How well do first-principles methods describe C5H4AgN2O6Re (P21/c)?

Volume
- calculated, r2SCAN+rVV10: 12.19 Å³/atom
- lab: 12.73 Å³/atom (223 K, diffraction)